When Sr3Al3N5 in P-1 is calculated with r2SCAN meta-GGA, the r2SCAN-BTE κ_l ∥ a at room temperature is 5.51 W/(m·K), the lattice thermal cond. κ_latt ∥ b (T = 300 K, r2SCAN, Boltzmann eq.) is 5.12 W/(m·K), the κ_ph ∥ c (300 K, BTE, r2SCAN) is 5.98 W/(m·K), the mean free path above which phonons carry half of the heat at room temperature (Boltzmann transport, r²SCAN) is 90.0 nm, the isotropic average of the lattice thermal conductivity tensor at room temperature without isotopic disorder (phonon Boltzmann equation, r2SCAN meta-GGA) is 5.40 W/(m·K) and the four-phonon contribution to the total scattering rate of heat-carrying phonons at room temperature (BTE, r2SCAN) is 6.2 %. When the (101) face of FeCoP in Pnma is calculated with r2SCAN meta-GGA, the work function is 4.5 eV. When Ba3Lu4O9 in R3 is calculated with r2SCAN+rVV10, the V/N is 16 Å3/atom. Experiment gives it a volume of 16.24 Å³/atom (diffraction). When KMgAs in P4/nmm is calculated with r2SCAN meta-GGA, the r2SCAN-BTE κ_l ∥ a at room temperature is 5.76 W/(m·K), the lattice thermal cond. κ_latt ∥ b (T = 300 K, r2SCAN, Boltzmann eq.) is 5.76 W/(m·K), the κ_ph ∥ c (300 K, BTE, r2SCAN) is 1.88 W/(m·K), the mean free path above which phonons carry half of the heat at room temperature (Boltzmann transport, r²SCAN) is 22.2 nm, the isotropic average of the lattice thermal conductivity tensor at room temperature without isotopic disorder (phonon Boltzmann equation, r2SCAN meta-GGA) is 4.54 W/(m·K) and the four-phonon contribution to the total scattering rate of heat-carrying phonons at room temperature (BTE, r2SCAN) is 12.2 %. When Ca4Ti4O11 in P1 is calculated with Meep, on r2SCAN+U with the gap of HSE06, the WGP extinction ratio at 365 nm is 1.9 dB and the TM transmittance of the wire-grid polarizer at 365 nm is 91 %. When Zn2OSe in I-42d is calculated with HSE06 hybrid DFT, the enthalpy of formation is -1.1 eV atom⁻¹. When Sc4Pd3Cu in P4/mmm is calculated with linear response in PBEsol, the electron-phonon coupling constant λ is 0.35. We ran r2SCAN+U on Fe9O10 in P-1 and found that its lowest zone-center optical phonon frequency is 119 1/cm. We ran r2SCAN meta-GGA on Sc4CoPt in I422 and found that its G-modulus is 28 GPa and its elastic modulus (E) is 75 GPa. We ran r2SCAN+rVV10 on MgGeO3 ilmenite and found that its net magnetic moment μ is 0.0 Bohr magnetons per atom. When LuFe4B in P6/mmm is calculated with r2SCAN meta-GGA, the computed energy gap is 0.0 eV. When the (110) face of NiV2O6 in P-1 is calculated with r2SCAN+U+rVV10, the surface energy per unit area is 0.8 J/m2.